Computed values

As measured, AgNCO (P21/m) has a = 5.474, b = 6.378, c = 3.417 Å (neutron powder diffraction, on the paper's own axes) and a density of 4 g/cm³ (293 K). At the r2SCAN+D3(BJ) level, AgNCO (space group P21/m) shows a length of lattice vector a of 3.286 Å, a unit-cell parameter c of 5.596 Å, a crystal density of 4.416 g cm⁻³, a mean distance to the closest neighbouring atom of 1.425 Å, an interaxial angle β in the conventional cell of 92.70 degrees and a mean O NN distance of 1.194 Å. At the r2SCAN+SOC level, the (010) surface of Ti3Mo2Pt (space group Cmmm) (19.9 Å film) shows a density of states N(E) averaged over approximately E_F ± 0.2 eV of 0.927 states/eV per atom. At the SOGGA level, a vanadium-on-W substitution (next to 8 W) in tetragonal NbW3Mo2 (space group P4/mmm, #123) (1 out of 12) shows a density of states N(E) averaged over approximately E_F ± 0.4 eV of 0.478 states/eV per atom. At the LDA level, the (010) face of monoclinic monocalcium aluminate (space group P21/m, #11) (film 7.5 angstroms in thickness) shows a conduction band minimum below the vacuum level of 1.45 eV.